crystal; space group; system; functional; remark; result; experiment
strontium tantalum niobium oxide Sr₂TaNbO₇; Cm; (001) biaxial strain, ε = -4.5%; PBEsol; without LO-TO splitting; highest phonon wavenumber at q = 0 (without LO–TO splitting) 892 cm⁻¹; -
ZnHg₄SSeTe₃; Cm; -; PBEsol; without LO-TO splitting; highest phonon wavenumber at q = 0 (without LO–TO splitting) 236 cm⁻¹; -
intermetallic Y₃Zn₂CdIn₆; C2/m; -; HSE06; -; lowest optical phonon frequency at Γ (imaginary shown as negative) 45.33 cm⁻¹; -
B19 WIr; -; +1.5% (100) biaxial strain, out-of-plane dimension fixed; SCAN; -; "density of states within about 0.2 eV of the Fermi energy 0.589 states/eV per atom; average Fermi velocity 5.853 10⁵ m/s; strain energy E_s 17.06 meV per atom; direction-averaged in-plane stress σ_ip (positive for tension) 12.58 GPa"; -
Cu2ZnI4; I-42m; -; GW (G₀W₀@r2SCAN); -; calculated VBM–CBM gap 2.9 eV; Cu2ZnI4 (I-42m): band gap = 3.1 eV (film, optical absorption)
lanthanum palladium lead silicide LaPdPb₂Si; I4mm; -; PBEsol; -; cell volume per atom 24 Å3/atom; -
Cs2Cd2SnTe4; C2/m; -; PBEsol; -; ε_s 22; -
intermetallic Sc₄RhIn; P4/mmm; using the Hf₄RhIn cell parameters; HSE06; -; lowest optical phonon frequency at Γ (imaginary shown as negative) 85.27 cm⁻¹; -
magnesium zinc germanide Mg₇ZnGe₄; P-43m; -; PBEsol; -; Debye temperature from elastic constants 396.3 K; -
intermetallic ScNiZn₄; P-6m2; using the YNiZn₄ cell parameters; r2SCAN; -; "density of states within about 0.2 eV of the Fermi energy 0.542 states/eV per atom; Drude plasma energy ħω_p averaged over directions 4.464 eV; in-plane Drude plasma frequency 4.020 eV; Drude plasma frequency for light polarized along c 5.239 eV; direction-averaged ρλ 12.48 10⁻¹⁶ Ω m²; (ρλ)_ab 14.26 10⁻¹⁶ Ω m²"; -
intermetallic BaPt₃Ni₂; P6/mmm; -; OFR2; -; formation energy per atom -0.4 eV/atom; -
WC-type HfS; P-6m2; -1.2% biaxial strain in the (11-20) plane; r2SCAN; -; "density of states within about 0.2 eV of the Fermi energy 0.063 states/eV per atom; strain energy E_s 4.452 meV per atom; direction-averaged in-plane stress σ_ip (positive for tension) -3.623 GPa"; -
Pt₂Si₂SO₅; Cm; -; HSE06; -; calculated VBM–CBM gap 2.2 eV; -
calcium magnesium germanide CaMgGe; P6₃/mmc; -; HSE06; -; calculated VBM–CBM gap 0.0 eV; -
lithium nickel oxide LiNiO₂; P2₁/c; -; optB86b-vdW; doubtful: it includes the strain energy of another functional's geometry; formation energy per atom -1.5 eV/atom; LiNiO2 (R-3m): formation enthalpy = -593.2 kJ/mol (powder, 298 K, high-temperature oxide melt drop solution calorimetry)
TaWSe₂Te₂; P3m1; -; LDA+SOC; -; density of states within about 0.2 eV of the Fermi energy 0.476 states/eV per atom; -
magnesium indium tin nitride MgIn₂SnN₄; I-42m; -; r2SCAN; without LO-TO splitting; highest phonon wavenumber at q = 0 (without LO–TO splitting) 628 cm⁻¹; -
CaZnSiTe4; I-4; -; AM05; -; K_0 18 GPa; -
MgCN2; P63/mmc; -; PBEsol; without LO-TO splitting; highest phonon wavenumber at q = 0 (without LO–TO splitting) 2279 cm⁻¹; -
strontium hafnium oxide Sr₂HfO₄; Pbam; (001) biaxial strain, ε = +1.5%; PET-OMat-S (machine-learned potential); without LO-TO splitting; highest phonon wavenumber at q = 0 (without LO–TO splitting) 600 cm⁻¹; -
MgCd4Se3Te2; R3m; -; PET-MAD-S 1.6 (machine-learned potential); -; cell volume per atom 31 Å3/atom; -
In₅AlP₅As; P3m1; -; rVV10; -; cell volume per atom 26 Å3/atom; -
intermetallic Ta₂Pd; I4/mmm; -; HSE06; without LO-TO splitting; highest phonon wavenumber at q = 0 (without LO–TO splitting) 172 cm⁻¹; -
cesium gold arsenide Cs₂AuAs; Cmcm; -; AM05; without LO-TO splitting; highest phonon wavenumber at q = 0 (without LO–TO splitting) 202 cm⁻¹; -
intermetallic Hf₂TaNi; P4/mmm; -; PBEsol; -; cell volume per atom 17 Å3/atom; -
NaLiCdTiO₄; I-4; (001) biaxial strain, ε = -1.5%; CHGNet 0.3.0 (machine-learned potential); -; "strain energy E_s 0.788 meV per atom; direction-averaged in-plane stress σ_ip (positive for tension) -0.628 GPa"; -
rubidium sodium magnesium oxide RbNaMgO₂; C2/c; pressurized to 5 GPa; MACE-MPA-0 (machine-learned potential); -; cell volume per atom 15 Å3/atom; -
cubic perovskite CsYbCl3; Pm-3m; +1.6% uniaxial strain along [110]; HSE06; -; calculated VBM–CBM gap 3.1 eV; -
intermetallic Zr₃TaNi₂; Fmm2; -; EAM (force field); without LO-TO splitting; highest phonon wavenumber at q = 0 (without LO–TO splitting) 275 cm⁻¹; -
BaIrRhO6; P312; -0.5% uniaxial strain along [0001]; HSE06; -; lowest optical phonon frequency at Γ (imaginary shown as negative) 81.83 cm⁻¹; -
SrZn2P2; I4/mmm; -; MACE-MPA-0 (machine-learned potential); -; formation energy per atom -0.6 eV/atom; -
indium gallium aluminum oxide InGa₂AlO₆; R-3; (0001) biaxial strain, ε = +1.5%; r2SCAN; without LO-TO splitting; highest phonon wavenumber at q = 0 (without LO–TO splitting) 675 cm⁻¹; -